Calculated properties

formula  symmetry  case  functional  cell volume per atom [Å³ per atom]  expt.
orthorhombic TaNb₂Mn₃Co₃Ga₃  No. 44  -  SG4  13  -
SrYAgTe3  Cmcm  -  r2SCAN+SOC  31  -
tetragonal ordered BaS₀.₅Te₀.₅  No. 123  -  DFT-r2SCAN  39  -
hexagonal Ti₄CuC₂Sb  No. 187  -  vdW-DF-cx  14  -
tetragonal PdCuIn₄  No. 123  -  DFT-r2SCAN  21  -
monoclinic Au₃Ag₂  No. 12  at 8 GPa  MACE-MPA-0 (machine-learned potential)  17  -
trigonal InGa₅P₅Sb  No. 156  -  optB88-vdW  24  -
tetragonal Lu₂AsPO₈  No. 119  -  PET-OMAD-S (machine-learned potential)  12  -
rhombohedral BaCuZnAl  No. 160  -  DFT-PBEsol  23  -
MgZnS2  R3m  -4.5% biaxial strain in the (0001) plane  PET-OMat-S (machine-learned potential)  20  -
rhombohedral InGaAl₃N₅  No. 160  -  DFT-r2SCAN  12  -
Ge3SeTe2  Immm  -  DFT-r2SCAN  25  -
TiAgGa2  P4/mmm  -  MACE-MPA-0 (machine-learned potential)  16  -
orthorhombic Al₃BP₃As  No. 25  -1% biaxial strain in the (001) plane  PET-OMat-S (machine-learned potential)  19  -
rhombohedral Rb₂K₂BeP₂  No. 160  -  DFT-PBEsol  33  -
monoclinic Cu₂TaNbO₆  No. 12  -  r2SCAN+D3(BJ)  13  -
orthorhombic ZrRh  No. 62  -  DFT-PBEsol  18  volume = 19.66 Å³/atom (diffraction)
cubic TiNiCuAl  No. 216  at 8 GPa  SCAN  12  -
RbMgTlF4  I4mm  -  DFT (LDA)  15  -
triclinic Na₂LiInBr₂Cl₄  No. 1  -0.8% uniaxial strain along [100]  DFT-PBEsol  26  -
tetragonal ordered Mg₀.₅Hg₀.₅Se  No. 115  -  B3LYP+SOC  29  -
Tl3AsSe3  R3m  -  HSE03  31  volume = 28.50 Å³/atom (diffraction)
orthorhombic ZrGe₂C₃  No. 44  -  DFT (LDA)  13  -
triclinic Mg₄AlGa₃As₄O₄  No. 1  -  DFT-r2SCAN  17  -
rhombohedral ordered Cu₃Se₁.₅S₀.₅  No. 146  -  DFT-PBEsol  16  -
monoclinic In₂Ga₂STe₂Se  No. 6  -  HSE06+D3(BJ)  28  -
cubic MgZrCo₄  No. 216  -  MACE-MPA-0 (machine-learned potential)  14  -
hexagonal Mg₃Ru  No. 194  -  DFT-r2SCAN  17  -
monoclinic Li₂GeSe₃  No. 9  -  MACE-MPA-0 (machine-learned potential)  25  -
trigonal Ti₂GeO₆  No. 162  -  DFT-PBEsol  10  -
orthorhombic V₂Pt₃Pd  No. 25  -  HSE12  14  -
MgZnO2  P-6m2  -  SevenNet-l3i5+D3(BJ) (machine-learned potential)  11  -